Computed values

PBEsol gives GeSiO4 [#65] ((001) biaxial strain, ε∥ = +2.4%, ε⊥ = 0) an energy relative to the unstrained cell of 14.49 meV/atom and a mean in-plane stress, positive in tension of 10.92 GPa.
PBE+U gives KFeHf2O6 [#38] (remark: doubtful) an electron effective mass of 6.19 electron masses.
PBE predicts that magnesium arsenide (Mg3As2) [#224] has a lowest optical phonon at the zone centre (negative if imaginary) of -45.47 cm⁻¹ and a birefringence (extraordinary less ordinary index) of 0.000.
LDA gives CrF3 [R-3c] a largest spin moment on one atom of 2.971 μB. In the lab, it shows an ordered moment of 3 μB (rhombohedral VF3 type, for Cr, neutron diffraction).
SevenNet-l3i5 (machine-learned potential) gives Mg2CdZnS4 [#123] a volume of 18.6 Å³ per atom.
PET-OMat-S+D3(BJ) (machine-learned potential) predicts that BiSbTe3 [#12] has a shear modulus (Hill average) of 16.52 GPa and a Young's modulus (Hill average) of 42.95 GPa.
GW (G₀W₀@PBE) gives InAlN2 [#156] (+0.75% (0001) biaxial strain) a calculated band gap of 2.06 eV. When Al0.5In0.5N (alloy, wurtzite, P63mc) is measured, the optical gap is 2.56 eV (film, sputtered on sapphire, degenerate n-type 10^20-10^21 cm-3, Burstein-Moss shifted).
PBE gives SrBiSi2 [#123] (at a pressure of 0.5 GPa) (remark: doubtful) a mean Fermi velocity of 5.523 10⁵ m/s.
MACE-MPA-0+D3(BJ) (machine-learned potential) gives Li4TeSeO8 [#38] (+3% (001) biaxial strain) a volume of 11.8 Å³ per atom.
PBE gives Ru2NiAl3 [#47] (+2.25% axial strain in the [100] direction) a lattice constant a of 3.101 Å, a lattice constant b of 4.123 Å, a lattice constant c of 12.41 Å, a density of 7.152 g/cm³, a mean distance to the nearest neighbour of 2.548 Å and a shortest distance from Ru to its first shell of neighbours of 2.510 Å.
PET-MAD-S 1.6 (machine-learned potential) gives CuIn3As2Se2 [#115] (ε = +3% along [110], all other strain components zero) an energy relative to the unstrained cell of 5.491 meV/atom and a uniaxial stress, positive in tension of 2.204 GPa.
PET-MAD-S 1.6 (machine-learned potential) gives AuInSn3 [#9] a volume of 25.2 Å³ per atom.
r²SCAN predicts that a two-dimensional structure of AgBiPCl (biaxial in-plane strain ε = +2%) (remark: doubtful) has an ionization energy of 4.20 eV.
MACE-MPA-0 (machine-learned potential) predicts that ScIn2YN4 [#12] has a bulk modulus of 140 GPa.
PBE predicts that rock-salt yttrium nitride [#225] (-0.8% axial strain in the [110] direction) has a lowest optical phonon at the zone centre (negative if imaginary) of 157.4 cm⁻¹.
WC predicts that In2AlAsSb2 [I-4m2] has a formation energy of -0.13 eV per atom.
rVV10 gives rhombohedral tungsten disulfide a lowest optical phonon at the zone centre (negative if imaginary) of 280.4 cm⁻¹.
PBE predicts that cubic barium zirconate [#221] has a volume of 15.2 Å³ per atom. Experiment gives it a volume of 14.73 Å³/atom (diffraction).
PBEsol predicts that Cs2PbGeI6 [#225] (+2% (001) biaxial strain) has a density of 4.756 g/cm³, a mean distance to the nearest neighbour of 3.233 Å, a shortest distance from I to its first shell of neighbours of 2.904 Å, a longest distance from I to its first shell of neighbours of 3.185 Å and a strain normal to the (001) plane of -0.481 %.
PBE predicts that Fe3Pt6Ni2Ag [#12] has a density of states within about 0.4 eV of the Fermi level of 0.911 states/eV per atom, a spin polarisation near the Fermi level of -51.14 % and a largest spin moment on one atom of 3.213 μB.
r2SCAN+rVV10 gives WMoP2I2 [#26] (ε = +2% along [001], all other strain components zero) a density of states within about 0.4 eV of the Fermi level of 0.552 states/eV per atom.
r²SCAN gives Ta3VO10 [#38] (+4.5% shear deformation between [001] and [100]) (remark: doubtful) an electron effective mass of 1.81 electron masses.
PBEsol predicts that a sheet of NiBi2S2Te2 has a magnetic moment of 0.27 μB per atom.
rSCAN gives FeCoNiPt [#123] (remark: doubtful: it includes the strain energy of another functional's geometry) a formation energy of -0.14 eV per atom.
PBE gives TiMoCo4 [#187] (+3.6% shear deformation between [0001] and [1-100]) a mean distance to the nearest neighbour of 2.429 Å, a shortest distance from Mo to its first shell of neighbours of 2.669 Å and a longest distance from Mo to its first shell of neighbours of 2.913 Å.
HSE06@PBE gives cubic perovskite cesium lead bromide (-2.4% axial strain in the [110] direction) a calculated smallest direct gap of 2.308 eV.
r²SCAN gives In2GaAsSb2 [#31] (-1.2% axial strain in the [100] direction) an energy relative to the unstrained cell of 1.217 meV/atom and a uniaxial stress, positive in tension of -0.954 GPa.
revPBE+D3(BJ)-ATM gives ScSbO4 [#82] a formation energy of -1.89 eV per atom.
revTPSS predicts that distrontium cuprate (Sr2CuO3) [#71] (-0.75% axial strain in the [010] direction) has a density of states within about 0.2 eV of the Fermi level of 0.119 states/eV per atom.
BLYP+D4 gives cubic lanthanum aluminate (+1.5% (001) biaxial strain) a lowest optical phonon at the zone centre (negative if imaginary) of 127.9 cm⁻¹.
PET-OMAD-S (machine-learned potential) gives PtNi3GeSi3 [Pm] a volume of 12.9 Å³ per atom.
PET-OMat-S (machine-learned potential) gives K2InCoF6 [#225] a longitudinal speed of sound in a polycrystal of 4.808 km/s, a transverse speed of sound in a polycrystal of 2.442 km/s and an elastic Debye temperature of 321.4 K.